First-principles data

[HSE06] tetragonal Ag-Pd-Cu-Sn compound AgPdCuSn (space group I-4m2): computed bandgap energy = 0.0 eV
[BEEF-vdW] hexagonal Mg-Sn compound Mg₇Sn (space group P-6m2): computed bandgap energy = 0.0 eV
[vdW-DF-cx] MnRuP4 (space group P2/m) (remark: doubtful: it includes the strain energy of another functional's geometry): formation enthalpy = -0.6 eV atom⁻¹
[r2SCAN] GeC (space group R-3m), -0.5% biaxial strain in the (0001) plane (remark: without LO-TO splitting): ω_max(Γ) = 935 1/cm
[PBEsol+U] trigonal Zn₆S₅Te (space group P3m1): computed bandgap energy = 0.2 eV
[r2SCAN] cubic Pd-Au compound PdAu₇ (space group Fm-3m): V/N = 17 Å³/atom
[HSE06] rhombohedral In-Al-Bi compound In₃AlBi₄ (space group R3m): formation enthalpy = 0.0 eV atom⁻¹
[LDA] 1T-hafnium(IV) sulfide, -0.75% biaxial strain in the (0001) plane: computed bandgap energy = 0.6 eV; vs expt.: unstrained HfS2 (1T, CdI2-type, P-3m1): band gap 1.99 eV (300 K, optical absorption)
[optB88-vdW] orthorhombic W₄Si₃Ge₅ (space group Imm2), at 15 GPa: electronic DOS in a window of about ±0.4 eV centered on the Fermi energy = 0.204 states/eV per atom
[mTASK] BaCaSiS4 (space group P21/m): hole eff. mass (directional harmonic avg.) = 1.209 m_e
[LDA] monoclinic AgGaSSe (space group C2/m), on the lattice of InGaSSe: computed bandgap energy = 0.0 eV; vs expt.: AgGaSSe (alloy, I-42d): band gap 2.33 eV (nanostructure, UV-vis absorption edge extrapolation)
[PBEsol] cubic Mo-Ir compound Mo₃Ir (space group Pm-3n), at 7.5 GPa: V/N = 15 Å³/atom
[HSE06] cubic manganese zinc carbide Mn₃ZnC (space group Pm-3m), -1.2% biaxial strain in the (110) plane: magnetic moment = 2.2 μ_B/atom; vs expt.: unstrained Mn3ZnC (cubic perovskite, Pm-3m): saturation moment per atom 0.942 μB (ferromagnetic cubic phase, extrapolated from 231 K)
[r2SCAN] GaSbO4 (space group P21/c): formation enthalpy = -1.8 eV atom⁻¹
[HSE12s] Y2ZnAl (space group P4/mmm): stiffness matrix element C13 = 47.64 GPa, stiffness matrix element C33 = 100.3 GPa, stiffness matrix element C44 = 66.08 GPa, Poisson's ratio from the Hill-averaged bulk and shear moduli = 0.214, polycrystalline longitudinal elastic wave velocity vl = 5.068 km s⁻¹, transverse wave speed cT in a polycrystalline solid = 3.058 km s⁻¹
[MACE-MPA-0 (machine-learned potential)] tetragonal nickel copper telluride NiCuTe (space group P4/nmm): arithmetic mean of the Voigt and Reuss shear moduli = 16.87 GPa, isotropic Young's modulus in the Voigt–Reuss–Hill (VRH) scheme = 46.73 GPa, stiffness matrix element C11 = 108.2 GPa, stiffness matrix element C12 = 37.89 GPa, stiffness matrix element C13 = 52.22 GPa, stiffness matrix element C33 = 109.7 GPa